First-principles data

GGA-PBE predicts that Cu2CdMnCl6 (R3) has a magnetic moment of 0.50 μB per atom.
MACE-MPA-0 (machine-learned potential) predicts that In2GaAlO6 (Cm) (+2.25% uniaxial strain along [010]) has an energy relative to the unstrained cell of 3.307 meV/atom and a uniaxial stress, positive in tension of 3.813 GPa.
SevenNet-0 (machine-learned potential) gives ZrTiSiGe (Pmm2) (remark: without LO-TO splitting) a highest zone-center phonon of 306 cm⁻¹.
r²SCAN predicts that GeSi₂O₆ (C2, #5) (+1% biaxial strain in the (001) plane) has an electron effective mass of 0.52 electron masses.
HSE gives TaLi₂PO₆ (P4/m, #83) a calculated band gap of 3.36 eV.
LAK predicts that ordered GaP₀.₂₅As₀.₇₅ (R3m, #160) (-3% uniaxial strain along [0001]) has a calculated smallest direct gap of 1.175 eV. In the lab, GaP0.25As0.75 (alloy, F-43m) shows a band gap of 1.72 eV (film, photoluminescence).
GGA-PBEsol predicts that SnGeSi₄O₁₂ (C2, #5) (remark: doubtful) has a hole mass (harmonic mean over directions) of 3.735 m_e.
GGA-PBE predicts that Ti₂HfN₃ (Immm, #71) has a formation energy of -1.77 eV per atom.
r²SCAN predicts that Sn₄CuPd₃ (P3̄m1, #164) has a lowest optical phonon at the zone centre (negative if imaginary) of 66.60 cm⁻¹.
GGA-PBEsol predicts that AlCuNb₂ (Pmmm, #47) (-1% biaxial strain in the (001) plane) (remark: without LO-TO splitting) has a highest zone-center phonon of 355 cm⁻¹.
PET-MAD-S 1.6+D3(BJ) (machine-learned potential) gives Cs4BiTaH12 (P-3m1) a shear modulus (Hill average) of 11.03 GPa, a Young's modulus (Hill average) of 26.64 GPa, an elastic constant C11 of 34.27 GPa, an elastic constant C12 of 9.26 GPa, an elastic constant C13 of 8.99 GPa and an elastic constant C33 of 19.05 GPa.
GGA-PBEsol gives Al₄Ba (I4/mmm, #139) (at 2 GPa) a volume of 22.3 Å³ per atom.